crystal & symmetry & system & functional & remark & volume per atom [Å^3/atom] & observed \\
\hline
Sc3PtNi2 & P4/mmm & - & vdW-DF & - & 16.9 & - \\
Nb4W & I4/m & +1.5% (001) biaxial strain & hybrid DFT (HSE06) & - & 17.5 & - \\
HgMn3S2Te2 & R3m & - & PET-OMat-S (machine-learned potential) & not the ground state & 27.8 & - \\
Hf5Mg & P4/mmm & - & HISS & - & 22.8 & - \\
BGaNP & P3m1 & under 6 GPa & DFT (r2SCAN) & - & 11.4 & - \\
C4Nb2SiTi & P3m1 & uniaxial strain ε = +0.8% along [11-20] & r²SCAN+SOC & - & 13.0 & - \\
AuCa2Zn3 & R-3m & - & MACE-MPA-0 (machine-learned potential) & - & 20.4 & - \\
Cu2HgI4 & P-42m & - & GFN1-xTB (tight binding) & - & 34.0 & volume 32.40 Å³/atom (diffraction) \\
C6NbTa3V2 & P4mm & - & PET-OMat-S (machine-learned potential) & - & 10.7 & - \\
AlGa3Sc4 & Cm & under 20 GPa & DFT-PBEsol & - & 16.0 & - \\
Co2MnSn3 & Cmmm & +1% (100) biaxial strain & hybrid DFT (HSE06) & doubtful: it relaxed to a cell whose proportions differ from the given one's by over 8% & 19.9 & - \\
ScRu3B2 & P6/mmm & - & PET-OMat-S (machine-learned potential) & - & 12.7 & - \\
BeHg2Se2Te & Imm2 & - & hybrid DFT (HSE06) & - & 26.5 & - \\
CuLi3 & Fm-3m & - & WC & - & 15.0 & - \\
Ga2Sb & P63/mmc & - & DFT-PBEsol & - & 21.3 & - \\
PdPt7Si4 & I-42m & - & WC & - & 15.4 & - \\
AlAs2B & P-4m2 & -1.5% (001) biaxial strain & DFT (r2SCAN) & - & 17.7 & - \\
OSSe2Si2 & C2 & - & AM05 & - & 22.7 & - \\
Cu3In2Ni & P-3m1 & +2.4% (10-10) biaxial strain & BLYP & - & 16.3 & - \\
CuGeS4Tl & I-4 & - & PET-OMat-S (machine-learned potential) & - & 23.9 & - \\
Ba2O6YZr & C2/m & -2.4% (001) biaxial strain & hybrid DFT (HSE06) & - & 15.4 & - \\
Cd2SeTe5Zn4 & Cm & - & Stillinger-Weber (force field) & - & 29.1 & - \\
Ga2LaSb & P4/mmm & - & rev-vdW-DF2 & - & 24.0 & - \\
BaSr2In4O9 & R32 & - & DFT (r2SCAN) & - & 14.9 & - \\
NiSb2 & Fm-3m & - & hybrid DFT (HSE06) & - & 21.2 & NiSb2 (Pnnm): volume 19.00 Å³/atom (diffraction) \\
B2GaInP4 & Amm2 & - & DFT (r2SCAN) & - & 16.8 & - \\
Sr3InO & Pm-3m & +1% biaxial strain in the (001) plane & HSE03 & - & 28.5 & - \\
CdZn2In2O6 & R3m & at 5 GPa & hybrid DFT (HSE06) & - & 13.0 & - \\
Cd2O3Zn & Cc & - & DFT (LDA) & - & 14.1 & - \\
Nb3Ge5As & C2 & - & HISS & - & 15.8 & - \\
MgNi2Ta & P4/mmm & - & DFT (r2SCAN) & - & 14.8 & - \\
Pt2ScSrZn & I-4m2 & - & DFT-PBEsol & - & 20.7 & - \\